DFT results

## CdO (R3m)
r²SCAN results
cell parameter a: 3.633 Å
lattice constant c: 26.00 Å
ρ_calc: 6.457 g/cm^3
mean NN distance: 2.203 Å
observed: CdO (rock-salt, Fm-3m): density 8.15 g/cm³

## BaSe3 (Pc)
GGA-PBEsol results
cell parameter a: 5.121 Å
lattice parameter b: 7.778 Å
lattice constant c: 7.899 Å
ρ_calc: 5.128 g/cm^3
mean NN distance: 2.609 Å
conventional-cell β: 129.6 deg
observed: BaSe3 (BaS3 type, P-421m): density 5.52 g/cm³ (X-ray powder diffraction)

## La2AsSe (P4/mmm)
r²SCAN results
cell parameter a: 4.345 Å
lattice constant c: 6.141 Å
ρ_calc: 6.183 g/cm^3
mean NN distance: 3.070 Å

## TeO2 (C2), -1.5% biaxial strain in the (100) plane
r²SCAN results
cell parameter a: 7.827 Å
lattice parameter b: 4.589 Å
lattice constant c: 5.281 Å
ρ_calc: 5.612 g/cm^3
mean NN distance: 1.884 Å
shortest center-to-vertex distance in the Te coordination polyhedron: 1.851 Å
observed: unstrained TeO2 (tetragonal 422, P41212): density 5990 kg/m³

## Ca2LaNbO6 (R3), -2% (0001) biaxial strain
r²SCAN results
cell parameter a: 5.656 Å
lattice constant c: 15.29 Å
ρ_calc: 4.798 g/cm^3
mean NN distance: 2.086 Å
shortest center-to-vertex distance in the Nb coordination polyhedron: 1.943 Å
first-shell Nb bond distance (max.): 2.077 Å

## V2B3 (Cmcm), uniaxial [100] strain of +1%
r²SCAN results
cell parameter a: 3.052 Å
lattice parameter b: 18.31 Å
lattice constant c: 2.964 Å
ρ_calc: 5.386 g/cm^3
mean NN distance: 1.939 Å
shortest center-to-vertex distance in the V coordination polyhedron: 2.208 Å
observed: V2B3 (Cmcm): a = 3.06, b = 18.429, c = 2.984 Å (diffraction, on the paper's own axes)

## Y3RuZn2 (P4/mmm)
GGA-PBEsol results
cell parameter a: 3.457 Å
lattice constant c: 10.48 Å
ρ_calc: 6.612 g/cm^3
mean NN distance: 2.976 Å

## CuGe2As3 (Imm2)
r²SCAN results
cell parameter a: 3.970 Å
lattice parameter b: 11.83 Å
lattice constant c: 5.621 Å
ρ_calc: 5.453 g/cm^3
mean NN distance: 2.376 Å

## Pt2Mo-type VNi2 (Immm), +1% uniaxial strain along [001]
r²SCAN results
cell parameter a: 2.508 Å
lattice parameter b: 3.503 Å
lattice constant c: 7.612 Å
ρ_calc: 8.359 g/cm^3
mean NN distance: 2.496 Å
shortest center-to-vertex distance in the Ni coordination polyhedron: 2.492 Å
observed: VNi2 (Immm): a = 2.559, b = 3.549, c = 7.641 Å (diffraction, on the paper's own axes)

## Sn2PtSe6 (P-31m)
r2SCAN+rVV10 results
cell parameter a: 6.539 Å
lattice constant c: 6.120 Å
ρ_calc: 6.640 g/cm^3
mean NN distance: 2.559 Å
average distance from Se to its 3 nearest neighbors: 2.643 Å

## KNbCl6 (R-3), at 8 GPa
r²SCAN results
cell parameter a: 8.624 Å
lattice constant c: 7.931 Å
ρ_calc: 3.362 g/cm^3
mean NN distance: 2.441 Å
K-site bond length averaged over the 12 nearest neighbours: 3.225 Å

## TiIrRhGa (I-4m2)
r²SCAN results
cell parameter a: 4.090 Å
lattice constant c: 6.777 Å
ρ_calc: 12.09 g/cm^3
mean NN distance: 2.656 Å